Computed values

Formula & Symmetry & Case & Theory & Remark & Result & expt. \\
\hline
hexagonal WO$_3$ & P6/mmm & - & PBE+U & - & computed band gap 1.26 eV & WO3 (hexagonal, P6/mmm): band gap 2.74 eV (nanostructure, UV-vis diffuse reflectance) \\
LaYLu2O6 & P-3m1 & - & DFT (PBE) & - & density 7.123 g/cm³; mean distance to the nearest neighbour 2.224 Å; lattice constant a 3.750 Å; lattice constant c 12.89 Å; mean distance from the Lu site to its 5 nearest neighbours 2.177 Å & - \\
InGaCuO4 & R3m & +1.5% uniaxial strain along [11-20] & DFT (PBEsol) & - & net moment 0.14 μB per atom & - \\
CuK$_3$Cs$_2$O$_2$Te & P-4m2 & - & DFT (r2SCAN) & doubtful & hole mass (harmonic mean over directions) 2.262 m_e & - \\
SnSb$_2$S$_2$Te$_2$ & - & nanosheet, +0.5% equibiaxial in-plane strain & HSE06@PBE & doubtful & electron affinity 4.15 eV & - \\
cubic TiBaO$_3$ & - & +2% biaxial strain in (111), no Poisson relaxation & rigid-ion Morse (force field) & - & energy relative to the unstrained cell 12.46 meV/atom; mean in-plane stress, positive in tension 7.423 GPa & - \\
CrInBr$_3$ & P2$_1$/c & -1% equibiaxial strain in (001) & DFT (LDA) & - & largest spin moment on one atom 4.056 μB & - \\
In2Ga5AlP8 & P3m1 & - & PET-OMAD-S (machine-learned potential) & - & elastic constant C44 32.31 GPa & - \\
Co$_{12}$Ti$_2$P$_7$ & P-6 & - & DFT (PBE) & - & energy of formation -0.73 eV per atom & - \\
Ga$_4$Ag$_3$ & Amm2 & - & DFT (r2SCAN) & - & density 8.083 g/cm³; mean distance to the nearest neighbour 2.738 Å; lattice constant a 3.103 Å; lattice constant b 4.406 Å; lattice constant c 18.10 Å; mean distance from the Ga site to its first shell of neighbours 2.945 Å & - \\
ZrTaNb2N4 & Pmm2 & - & SCAN & - & density of states within about 0.2 eV of the Fermi level 0.348 states/eV per atom & - \\
CuLi$_2$Sb & Fm-3m & - & vdW-DF-cx & - & energy of formation -0.25 eV per atom & - \\